Computed values

| Formula | Symmetry | System | measured | Method | Remark | Result |
|---|---|---|---|---|---|---|
| titanium(III) oxychloride | Pmmn, orthorhombic | ε_[010] = -0.75%, uniaxial | unstrained TiOCl (Pmmn): volume 17.14 Å³/atom (diffraction) | rev-vdW-DF2 | - | V/N 16 Å3/atom |
| ScGeBiTe4 | - | sheet, +1.5% biaxial strain in its plane | - | hybrid DFT (HSE06) | - | calculated smallest valence-to-conduction band gap at the same k-point 1.212 eV; directionally averaged hole effective mass (harmonic mean) 0.505 m_e; elastic strain energy 3.283 meV atom⁻¹; avg. in-plane σ2D (tension > 0) 1.594 N/m |
| Cu2GeHgSe2Te2 | Amm2, orthorhombic | ε_[100] = +1.2%, uniaxial | - | PET-OMAD-S+D3(BJ) (machine-learned potential) | - | V/N 24 Å3/atom |
| AlBaFO4Sr2 | I4/mcm, tetragonal | biaxially strained by -1.6% in the (110) plane | - | hybrid DFT (HSE06) | - | calculated band gap Eg 6.1 eV |
| chlorothiazide (C7H6ClN3O4S2) | P1, triclinic | - | - | rVV10 | doubtful: the cell isn't fully relaxed | CBM effective mass 4.32 m_e |
| HgS | P3m1 | - | HgS (α (cinnabar), P3121): formation enthalpy -58.2 kJ/mol (298 K) | hybrid DFT (HSE06) | doubtful: it includes the strain energy of another functional's geometry | heat of formation -0.2 eV/atom |
| AuGa3Sc2 | P3m1, trigonal | - | - | OFR2 | - | V/N 18 Å3/atom |
| C3HfTa2V | R3m, rhombohedral | +2% biaxial strain parallel to (0001), zero out-of-plane strain | - | BEEF-vdW | - | electronic DOS in a window of about ±0.2 eV centered on the Fermi energy 0.762 states/eV per atom; elastic strain energy 14.65 meV atom⁻¹; ⟨σ∥⟩ (tension positive) 9.338 GPa |
| MnNiO8Te2 | P-3m1, trigonal | - | - | MS2 | - | calculated band gap Eg 1.3 eV |
| α-lithium nitride | - | biaxially strained by +1.2% in the (0001) plane | unstrained Li3N (P6/mmm): a = 3.658, c = 3.873 Å (time-of-flight powder neutron diffraction), density 1.27 g/cm³ | DFT (PBEsol) | - | cell length a 3.652 Å; c 3.845 Å; ρ_calc 1.302 g/cc; average nearest-neighbor distance 2.016 Å; shortest N–neighbor distance in the first coordination shell 1.922 Å; longest N bond length in the first coordination shell 2.109 Å |
| SeTe5Zn6 | I222, orthorhombic | - | - | MACE-MPA-0 (machine-learned potential) | - | heat of formation -0.4 eV/atom |
| PbO | P4/nmm | - | - | rev-vdW-DF2 | - | elastic stiffness c44 3.99 GPa; VRH Poisson's ratio 0.298 |
| PtNiAl2 | Pm-3m | - | - | vdW-DF2 | doubtful: it includes the strain energy of another functional's geometry | heat of formation -0.7 eV/atom |
| ordered In0.5Ga0.5As | P3m1, trigonal | at the lattice parameters of InGaSb2 | - | DFT (PBEsol) | without LO-TO splitting | maximum zone-center phonon frequency (no LO-TO splitting) 178 cm-1 |
| Ta2TiWCo8 | P-4m2 | at 2 GPa | - | DFT (r2SCAN) | - | reflectivity at 589 nm 59.37 %; 589 nm refractive index 3.261; extinction coefficient at 589 nm 3.734; 193 nm refractive index 1.259; extinction coefficient at 193 nm 2.360 |
| Ag3Pd12Sn | P4/mmm, tetragonal | - | - | DFT (PBEsol) | - | V/N 15 Å3/atom |
| Hf2Sn2Te10Zr | P-3m1, trigonal | - | - | r2SCAN+D3(BJ) | - | electronic DOS in a window of about ±0.4 eV centered on the Fermi energy 0.265 states/eV per atom |
| MnTe2 | P-3m1 | - | - | SCAN+rVV10 | - | calculated band gap Eg 0.0 eV |
| Au2CdGa2La | P-3m1, trigonal | +3% strain along the [0001] axis, no transverse cell relaxation | - | DFT (r2SCAN) | - | average nearest-neighbor distance 2.775 Å; shortest La–neighbor distance in the first coordination shell 3.302 Å; longest La bond length in the first coordination shell 3.768 Å |
| ZrTiPt2Si2 | R3m | - | - | DFT (PBEsol) | - | heat of formation -1.0 eV/atom |
| ordered GeSe0.25Te0.75 | Pmc21, orthorhombic | biaxially strained by +3% in the (001) plane | - | r2SCAN+rVV10 | - | longest Se bond length in the first coordination shell 2.677 Å; strain perpendicular to the (001) plane 0.174 % |
| ordered Mg0.25Cd0.25Hg0.5Se | P3m1, trigonal | biaxially strained by -2% in the (0001) plane | - | DFT (r2SCAN) | - | V/N 28 Å3/atom |
| AgCa2LaSe4 | Cmmm, orthorhombic | - | - | PET-OMAD-S (machine-learned potential) | - | G_Hill 19.87 GPa; isotropic Young's modulus in the Voigt–Reuss–Hill (VRH) scheme 53.02 GPa; VRH Poisson's ratio 0.334; longitudinal sound speed in the polycrystalline material 3.897 km/s; transverse acoustic velocity vT in polycrystalline form 1.944 km/s; elastic Debye temperature θD 220.9 K |
| Cd3S2Se | P63mc, hexagonal | - | - | DD-r2SCANH | - | calculated band gap Eg 2.0 eV |